First-principles data

PdAgF4 (C2/m), (100) surface, 3.6 Å film by HSE06 -> theoretical Eg 0.00 eV
Ti2TaGe6 (C222), (001) surface, 13.5 Å film by HSE06 -> theoretical Eg 0.00 eV
BaCoAuP(100) surface (P4/nmm), 5.7 Å film by BEEF-vdW -> theoretical Eg 0.00 eV
PtTe5(100) surface (Cmmm), 8.2 Å film by HSE12 -> theoretical Eg 0.00 eV
ordered AgCu2AsSe1.5S2.5 (Cm) by LC-ωPBE -> theoretical Eg 5.70 eV
Au8Sb, (110) thin film, about 13 Å thick, with Pd for the outermost Au by HISS -> theoretical Eg 0.00 eV
ordered Ti2PdSi1.5Ge0.5 (Amm2) by r2SCAN -> theoretical Eg 0.00 eV
CaHgBr2 (R-3m), (11-20) surface, 14.5 Å film by HSE12s+SOC (remark: doubtful: the result may owe much to the strain of another method's geometry) -> theoretical Eg 2.20 eV
chalcopyrite CuGaSe2 (I-42d), (110) surface, 4.0 Å film by HSEsol -> theoretical Eg 2.81 eV [experimental value: bulk CuGaSe2 (I-42d): band gap 1.63 eV]
ordered Hf0.75Ti0.25Te2 (R-3m), two-dimensional (2D) nanosheet, 3 layers by MS-B86bl -> theoretical Eg 0.00 eV
tungstenite (tungsten(IV) sulfide) (P63/mmc) by HSE06@PBE -> theoretical Eg 1.47 eV [experimental value: band gap 1.38 eV]
half-Heusler TiNiGe (F-43m), (110) surface, 11.9 Å film by r2SCAN -> theoretical Eg 0.28 eV
Ga2AlNAs2 (Cm) by HISS (remark: doubtful) -> theoretical Eg 0.60 eV
Sc2Zr2O7(010) surface (C2/m), 13.3 Å film by HSE12 -> theoretical Eg 5.91 eV
Mg6CuZn(100) surface (I4/mmm), 8.8 Å film by HISS -> theoretical Eg 0.00 eV
NbSn (Cmcm), (010) surface, 10.2 Å film by PBEsol -> theoretical Eg 0.00 eV
MgZn2S3(010) surface (Imm2), 11.6 Å film by OFR2 -> theoretical Eg 2.73 eV
red copper oxide(110) surface (Cmcm), 13.1 Å film by r2SCAN -> theoretical Eg 0.59 eV [experimental value: bulk Cu2O (Pn-3m): band gap 2.2 eV (direct)]
CeSb (Fm-3m), (001) surface, 9.4 Å film by HSE06 -> theoretical Eg 0.00 eV [experimental value: bulk CeSb (Fm-3m): band gap 0 eV (a metal, no gap)]
La3BiS2 (P-3m1) by r²SCAN+SOC -> theoretical Eg 0.00 eV
TiVRuSn (F-43m), (110) surface, 11.1 Å film by PBEsol -> theoretical Eg 0.00 eV
Ti5TaRu6(001) surface (Immm), 13.0 Å film by r2SCAN -> theoretical Eg 0.00 eV
ScRhCuAl(110) surface (F-43m), 6.5 Å film by HISS -> theoretical Eg 0.00 eV
HoNiGe2 (Cmcm) by HSE06 -> theoretical Eg 0.00 eV